CdGa4Se7 [C2/c, #15] by SevenNet-0+D3(BJ) (machine-learned potential) → cell volume per atom 25.8 Å3/atom
Ge5MoRh4 [P4/mmm, #123] by PBEsol → calculated electronic band gap 0.00 eV
Ce2CoRuSi2 [P-4m2, #115] by MACE-MPA-0 (machine-learned potential) → elastic stiffness constant C44 10.62 GPa, νH 0.325, longitudinal wave speed cL in a polycrystal 3.817 km s⁻¹, transverse wave speed cT in a polycrystalline solid 1.944 km s⁻¹, Debye temperature derived from elastic moduli 242.5 K
Nb3Ta4W [P4/mmm, #123] by vdW-DF (remark: doubtful: it includes the strain energy of another functional's geometry) → formation energy per atom -0.01 eV per atom
NaScW2O8 [P-3m1] by r²SCAN+rVV10 → median energy of optical transitions 8.210 eV
AsLa4PTe2 [Pmm2, #25] by HSE06 → calculated electronic band gap 0.00 eV
CoRh3Sb4S4 [R3], on the lattice of CoRh3As4S4 by HSE06 → average distance from each atom to its closest neighbor 2.304 Å, mean Sb-site bond distance (CN = 4) 2.454 Å
Mn6Zn7 [R-3m, #166] by HSE06 (remark: not the ground state) → total magnetic moment per atom 1.95 Bohr magnetons per atom
GeMgO3 [P2_1/m, #11], under uniaxial strain of -3% in the [010] direction by HSE06+D3 → cell volume per atom 11.9 Å3/atom [measured: unstrained GeMgO3 (C2/c): volume 10.88 Å³/atom (293 K, diffraction)]
F8Na3Ta [C2/c, #15], at 6 GPa by PET-OMat-S+D3(BJ) (machine-learned potential) → cell volume per atom 11.3 Å3/atom [measured: F8Na3Ta (C2/c) at ambient pressure: volume 12.42 Å³/atom (diffraction)]
AgCu4In3 [P3m1, #156] by r2SCAN → cell volume per atom 17.1 Å3/atom
CoNi3 [P6_3/mmc, #194], biaxial ε∥ = -2.4%, (0001) plane by r2SCAN → cell volume per atom 10.2 Å3/atom
INiO3Sr2 [P4/nmm, #129] by PBEsol (remark: without LO-TO splitting) → top zone-centre optical mode 573 cm^-1
CInNbTa [P-3m1, #164] by SevenNet-l3i5 (machine-learned potential) → bulk modulus K 163 GPa
TiFeCoGe [F-43m], on the lattice of CrFeCoGe by PBEsol+DMFT → maximum PM-phase persistent d-shell moment 0.550 μB, maximum instantaneous local moment of a d shell 1.704 μB, quasiparticle mass enhancement 1.794
AsBr2F [Cm, #8], keeping the AsFCl2 lattice by HSE06+D3(BJ) (remark: doubtful: it relaxed to a cell whose proportions differ from the given one's by over 8%) → calculated electronic band gap 3.84 eV
BeMgS6Zn4 [Cm, #8], under uniaxial strain of -1% in the [100] direction by PBEsol → calculated lowest direct band-gap energy E_dir 2.625 eV
CaHHgP [P6_3mc, #186] by HSE06 → calculated lowest direct band-gap energy E_dir 1.493 eV
MoP2 [Cmc2_1, #36], at 9 GPa by PBEsol+DMFT → maximum PM-phase persistent d-shell moment 0.051 μB, maximum instantaneous local moment of a d shell 1.694 μB, quasiparticle mass enhancement 1.073
CdMg2S4Sn [C2/m, #12] by PBEsol → bulk modulus K 74 GPa
Ag2AlTi [Fm-3m, #225] by AM05 (remark: without LO-TO splitting) → top zone-centre optical mode 246 cm^-1
CH3F [P21/c] by rVV10 → me* 1.07 m_0
LuOF [R-3m], on the lattice of DyOF by MACE-MPA-0 (machine-learned potential) → elastic stiffness constant C44 74.23 GPa, νH 0.265, longitudinal wave speed cL in a polycrystal 4.217 km s⁻¹, transverse wave speed cT in a polycrystalline solid 2.384 km s⁻¹, Debye temperature derived from elastic moduli 331.7 K
AgCdNi2Sc4 [R-3m, #166] by PET-OMat-S (machine-learned potential) → cell volume per atom 18.5 Å3/atom